We ran DFT (r2SCAN) on ordered In0.75Al0.25N (space group Cm) and found that its mean atomic volume is 14 A^3/atom.

When a disordered solid solution of Ni1.5Zn0.5P2O7 (space group C2/m) is calculated with r²SCAN+U, the mean atomic volume is 11 A^3/atom.

When a disordered solid solution of Pt0.762Hf0.238Se2 (space group P-3m1) is calculated with r²SCAN+rVV10, the mean atomic volume is 23 A^3/atom.

When pseudolyonsite (copper(II) orthovanadate) is calculated with DFT (r2SCAN), the mean atomic volume is 11 A^3/atom. In the lab, Cu3V2O8 (P21/c) shows a volume of 11.40 Å³/atom (diffraction).

We ran DFT (r2SCAN) on Sc4InN3 (space group P63/mmc) and found that its mean atomic volume is 14 A^3/atom.

When orthorhombic perovskite CaCrO3 is calculated with r²SCAN+U, the mean atomic volume is 10 A^3/atom.

When La6Ni2Pd (space group Immm) is calculated with DFT (r2SCAN), the mean atomic volume is 28 A^3/atom.

When a disordered solid solution of Sn0.758Si0.242Se2 (space group P-3m1) is calculated with r²SCAN+rVV10, the mean atomic volume is 25 A^3/atom.

We ran r²SCAN+U on chromium(II,III) fluoride (space group C2/c) and found that its mean atomic volume is 13 A^3/atom. Measurements on it find a volume of 12.85 Å³/atom (diffraction).

When PdRhSe4 (space group P2/m) is calculated with r²SCAN+rVV10, the mean atomic volume is 20 A^3/atom.

When a disordered solid solution of Cd0.875Sn0.125S (space group P63mc) is calculated with r²SCAN+rVV10 (remark: The cell didn't keep the structure that is given, since its atoms moved up to 1.8 Å from their sites, so its values are those of a distorted form), the mean atomic volume is 25 A^3/atom.

We ran DFT (r2SCAN) on a random alloy of TiPt2.25Ir0.75 (space group Pm-3m) and found that its mean atomic volume is 15 A^3/atom.

We ran DFT (r2SCAN) on La2Ti3VO10 (space group I-4m2) and found that its mean atomic volume is 12 A^3/atom.

When a disordered solid solution of Ba0.75Ca0.25Zn2Si2 (space group I4/mmm) is calculated with DFT (r2SCAN), the mean atomic volume is 20 A^3/atom.

We ran DFT (r2SCAN) on pyrite cobalt disulfide and found that its mean atomic volume is 14 A^3/atom. Measurements on it find a volume of 14.16 Å³/atom (295 K, diffraction).

When a disordered solid solution of BaZr0.619Ti0.381O3 (space group Pm-3m) is calculated with DFT (r2SCAN), the mean atomic volume is 14 A^3/atom.